Computed values

crystal & space group & case & functional & computed energy band gap [eV] & experiment \\
\hline
orthorhombic CoNi₃B₂ & Fmm2 & +1.5% biaxial strain in the (001) plane & GGA-PBEsol & 0.00 & - \\
trigonal CaZnO₂ & P3m1 & -4.5% biaxial strain in the (11-20) plane & r²SCAN & 2.06 & - \\
sinoite (disilicon dinitride oxide) & - & - & HSE06@PBE & 6.51 & - \\
monoclinic Cu₂InAlO₄ & C2/m & +1% biaxial strain in the (010) plane & GGA-PBEsol & 0.80 & - \\
trigonal elemental selenium (Se) & P3₁21 & +2% uniaxial strain along [11-20], other dimensions held & PBE+D3(BJ) & 0.49 & unstrained Se (P3121): band gap 1.74 eV \\
tetragonal Sr₂InTaO₆ & P4/mmm & - & r²SCAN & 1.14 & Sr2InTaO6 (P21/c): band gap 3.84 eV (powder, diffuse reflectance) \\
MgZn5S6 & P3m1 & - & GLLB-SC & 3.95 & - \\
zinc-blende AlP & F-43m & -1% biaxial strain in the (110) plane & GW (G₀W₀@PBE) & 2.21 & unstrained AlP (F-43m): band gap 2.45 eV (300 K) \\
tetragonal barium titanium oxide & - & -2% biaxial strain in the (001) plane & HSE & 3.43 & unstrained BaTiO3 (P4mm): band gap 3.2 eV \\
YSc2AlN4 & I-4m2 & +1.5% biaxial strain in the (001) plane & r²SCAN & 0.78 & - \\
orthorhombic WHfSi₂O₈ & Imm2 & -1% biaxial strain in the (001) plane & HSE06@PBE & 1.54 & - \\
tetragonal tin antimonide (SnSb) & P4/mmm & - & LAK & 0.00 & SnSb (phase not stated): band gap 0 eV (a metal, no gap) \\